Computed values

| formula | space group | system | experiment | functional | remark | result |
|---|---|---|---|---|---|---|
| tetragonal MgTa2O6 | No. 136 | point defect Mo_Mg, 1 out of 4 | - | r2SCAN | doubtful: two programs disagree under PBEsol | largest local magnetic moment (spin contribution) 1.372 μ_B |
| Y4Os2Ni2SiGe7 | Cm | - | - | HSEsol | doubtful: it includes the strain energy of another functional's geometry | ΔE_mix vs. Amm2 Y2OsNiGe4 and Amm2 Y2OsNiSi4 -11.59 meV atom⁻¹ |
| (100) tetragonal YRu2Ge2 surface | No. 139 | thickness t = 6.3 Å | - | PBEsol | - | surface energy γ 2.14 J/m2 |
| Zr4ZnIn | C2/m | (100) surface, 14.6 Å film | - | HSE06 | doubtful: it includes the strain energy of another functional's geometry | surface energy γ 2.27 J/m2 |
| (110) cubic MgScZnIn surface | No. 216 | thickness t = 7.2 Å | - | HSE06 | doubtful: it includes the strain energy of another functional's geometry | surface energy γ 0.93 J/m2 |
| In8P3As5 | R3m | neutral P-on-In antisite (site 2 of 8), 48-atom cell | - | PBEsol | doubtful | net spin magnetic moment per cell 0.222 μ_B; largest local magnetic moment (spin contribution) 0.024 μ_B |
| D011 NiAl3 | - | - | - | PBEsol | - | density of states within about 0.4 eV of the Fermi energy 0.291 states/eV per atom |
| monoclinic KICl2 | No. 15 | - | - | sX-LDA | - | computed min. direct gap 2.980 eV |
| monoclinic InGaAl4As6 | No. 8 | - | - | HSE06 | - | volume 23.7 Å3/atom |
| monoclinic Be2HgZn3S6 | No. 5 | - | - | sX-LDA | - | computed electronic band gap 2.81 eV |
| MgZn3S3Se | P3m1 | (11-20) surface, 7.8 Å film | - | MS1 | - | electron affinity 3.17 eV |
| hexagonal ZnTe | No. 181 | point defect Ir_Zn, 1 out of 12 | undoped ZnTe (F-43m): band gap = 2.3 eV (300 K) | r2SCAN | - | computed max. energy gap near EF 0.509 eV; computed HOMO-LUMO gap 0.000 eV |
| (100) orthorhombic CdZnSSe surface | No. 31 | thickness t = 14.2 Å | - | PBEsol+D3 | doubtful: it includes the strain energy of another functional's geometry | surface energy γ 0.61 J/m2 |
| (100) tetragonal MgLaGa2Al surface | No. 119 | thickness t = 6.5 Å | - | r2SCAN | - | WF 4.09 eV |
| (10-10) hexagonal In3Ga4Ge2 surface | No. 189 | thickness t = 18.8 Å | - | SG4 | - | WF 3.92 eV |
| monoclinic HfGeO4 | No. 15 | point defect Rh_Ge, 1 out of 4 | - | HSE06 | - | computed HOMO-LUMO gap 2.009 eV; net spin magnetic moment per cell 1 μ_B; largest local magnetic moment (spin contribution) 0.693 μ_B |
| Y5SnS4 | I4/m | (001) surface, 11.2 Å film | - | HSE12s | - | WF 2.85 eV |
| orthorhombic Sc2WBiO8 | No. 65 | point defect Bi_Sc^{0}, 24-atom cell, μi = μi(pure element) | - | mBEEF | doubtful: it includes the strain energy of another functional's geometry | defect formation energy 7.38 eV |
| 6H-BaFeO3 | No. 194 | - | - | mBEEF | - | density of states within about 0.4 eV of the Fermi energy 0.222 states/eV per atom; degree of spin polarisation around EF -99.61 %; largest local magnetic moment (spin contribution) 3.871 μ_B |
| tetragonal Y2Pt4InGa3 | No. 115 | point defect V_Pt^{0} (site 3 of 3), 30-atom cell, μi = μi(pure element) | - | HSE06 | doubtful: it includes the strain energy of another functional's geometry | defect formation energy 2.03 eV |
| (010) orthorhombic CdNiF4 surface | No. 65 | thickness t = 10.4 Å | - | vdW-DF2 | - | computed electronic band gap 1.05 eV |
| monoclinic Ag2Au2Sn | No. 8 | - | - | PBEsol | - | transverse wave speed cT in a polycrystalline solid 1.349 km/s; θD from the mean sound velocity 173.8 K |
| tetragonal Rh2PdAl3 | No. 123 | - | - | PET-OMAD-S (machine-learned potential) | - | E_form -1.02 eV per atom |
| LiO2Cl | - | point defect S_Cl in a sheet, 1 out of 8 | - | HSE06 | doubtful | E_vac − E_VBM 5.23 eV |
| LaPd3S4 | Pm-3n | neutral S-on-Pd antisite, 32-atom cell | - | PBEsol+DMFT | - | largest paramagnetic-state d-shell local moment at long times 0.082 μ_B; maximum instantaneous local moment of a d shell 0.834 μ_B |
| cubic Ba2MgIrO6 | No. 225 | point defect Li_Mg, 1 out of 4 | - | HSE06 | not the ground state; doubtful | largest local magnetic moment (spin contribution) 1.586 μ_B |
| orthorhombic OsOF3 | No. 63 | - | - | r2SCAN+D3(BJ) | doubtful | density of states within about 0.2 eV of the Fermi energy 0.139 states/eV per atom |
| (010) monoclinic HgZn4SeTe4 surface | No. 8 | thickness t = 8.6 Å | - | PBEsol | - | surface energy γ 0.28 J/m2 |
| orthorhombic Ca6RhPt | No. 38 | point defect Ca_i^{0}, 24-atom host supercell | - | HSE06 | - | density of states within about 0.4 eV of the Fermi energy 0.507 states/eV per atom |
| rhombohedral BiFeO3 | No. 161 | - | ordered moment = 3.9 μB (for Fe, give or take 0.2, including the spin that spreads onto neighbouring oxygen, at 5 K, by inelastic neutron scattering, on a single crystal) | DSH | - | computed max. energy gap near EF 4.247 eV; computed HOMO-LUMO gap 4.247 eV; largest local magnetic moment (spin contribution) 4.332 μ_B |
| La4Pd3PtSi4 | C2 | - | - | r2SCAN | - | mean separation ⟨d⟩ between palladium and its 3 closest neighbors 2.467 Å; mean separation ⟨d⟩ between platinum and its 3 closest neighbors 2.429 Å |
| (11-20) rhombohedral MgSnF6 surface | No. 148 | thickness t = 10.6 Å | - | HSE06 | - | computed electronic band gap 7.19 eV |